| Crystal | Symmetry | lab value | Functional | Remark | Result |
|---|---|---|---|---|---|
| CaPtIn6 | P4/mmm, #123 | - | r²SCAN | doubtful: the k-mesh, or the interpolation on it, may be too coarse | unit cell dimension a 4.579 Å; lattice parameter c 9.691 Å |
| YCr6Ge6 | P6/mmm, #191 | a = 5.169, c = 8.279 Å (HfFe6Ge6-type, powder X-ray diffraction) | r²SCAN | - | unit cell dimension a 5.072 Å; lattice parameter c 8.260 Å; crystal density 7.550 g/cc; average distance from each atom to its closest neighbor 2.556 Å; minimum distance between any two atoms 2.529 Å |